First-principles data

crystal & space group & system & expt. & method & mean atomic volume [Å3/atom] \\
\hline
CaB6 (calcium hexaboride) & Pm-3m & - & volume = 10.21 Å³/atom (diffraction) & CHGNet 0.3.0 (machine-learned potential) & 10.1 \\
AlSbP2I2 & P2/m & - & - & PBEsol & 26.0 \\
AsF5 (arsenic pentafluoride) & I4/m & under 1.5 GPa & AsF5 (P63/mmc) at ambient pressure: volume = 15.42 Å³/atom (diffraction) & LDA & 10.9 \\
Ce2MnN2Cl2 & I4/mmm & uniaxially strained by +1% along [001] & - & PBEsol & 16.1 \\